RhOCl2 [Immm] by r²SCAN+rVV10 (remark: the magnetic order is undecided) -> maximum local moment m_max 0.51 μ_B, saturation magnetization 0.00 T, spin polarization ratio at the Fermi energy (absolute value) 0.0 %, E(lowest non-FM order) − E(FM) -0.8 meV per magnetic atom
ordered PtSb1.25As0.75 [R3] by r²SCAN -> average volume per atom 21.1 Å³ per atom
Y3Mg [Pm-3m] by r²SCAN -> average volume per atom 31.0 Å³ per atom
sodium nickel oxide (NaNiO2) [C2/c] by r²SCAN+U (remark: the magnetic order is undecided) -> maximum local moment m_max 1.02 μ_B, saturation magnetization 0.30 T, E(lowest non-FM order) − E(FM) 1 meV per magnetic atom; vs expt.: NaNiO2 (monoclinic Jahn-Teller distorted layered structure, C2/m): ordered moment 1 μB (powder, for Ni, neutron diffraction)